Calculations on tetragonal Ir2Cu (P4/mmm) with r2SCAN (remark: doubtful: it includes the strain energy of another functional's geometry) yield a formation enthalpy of 0.86 eV atom⁻¹.
Calculations on monoclinic AlTaO4 (aluminum tantalate) (C2/m) (uniaxial strain ε = -0.5% along [010]) with PET-OMat-S+D3(BJ) (machine-learned potential) yield a cell volume per atom of 11.9 A^3/atom. Experimentally, unstrained AlTaO4 (C2/m) has a volume of 11.73 Å³/atom (diffraction).
With WC, we obtain for GaAlSb2 (P3m1) a B0 of 53 GPa.
Calculations on monoclinic Zr3GeO8 (P2/m) with rigid-ion Morse (force field) yield a cell volume per atom of 11.9 A^3/atom. When Zr3GeO8 (I-42m) is measured, the volume is 10.91 Å³/atom (diffraction).
With PBEsol+U, we obtain for cubic Co3O4 (cobalt(II,III) oxide) (Fd-3m) (4.5 GPa) a net spin moment of 1.02 μ_B/atom.
With PBE, we obtain for Co2AgCu2 (R-3m) (-1.2% biaxial strain in the (0001) plane) a lattice parameter along the a axis of 2.600 angstrom, a c of 32.34 angstrom, a mass per unit volume of 9.282 g cm⁻³, a mean nearest-neighbor separation of 2.513 angstrom, a shortest center-to-vertex distance in the Cu coordination polyhedron of 2.565 angstrom and a longest Cu–neighbour distance in the first coordination sphere of 2.800 angstrom.
Calculations on GeGa2Te4 (I-4m2) with PET-MAD-S 1.6 (machine-learned potential) (remark: without LO-TO splitting) yield a top zone-centre optical mode of 203 cm-1.
Calculations on SnGeTe4 (Cmc21) (+1.5% biaxial strain in the (010) plane) with LDA+SOC yield a DOS near EF (about ±0.4 eV) of 0.468 states/eV per atom.
Calculations on trigonal In2AlAsBi2 (P3m1) (2 GPa) with PBE yield a cell volume per atom of 32.8 A^3/atom.
With PBE+U, we obtain for cubic MgGd4Co (F-43m) a net spin moment of 5.01 μ_B/atom.
With PBE+D3(BJ), we obtain for rhombohedral ordered AlSe0.5S0.5 (R3m) a harmonic mean of the directional hole effective masses of 0.510 mₑ.
Calculations on hexagonal ordered W0.25Mo0.75S2 (P-6m2) ((0001) in-plane biaxial strain of -0.5%) with GFN1-xTB (tight binding) (remark: doubtful: it relaxed to a cell whose proportions differ from the given one's by over 8%) yield an electron effective mass of 0.94 mₑ.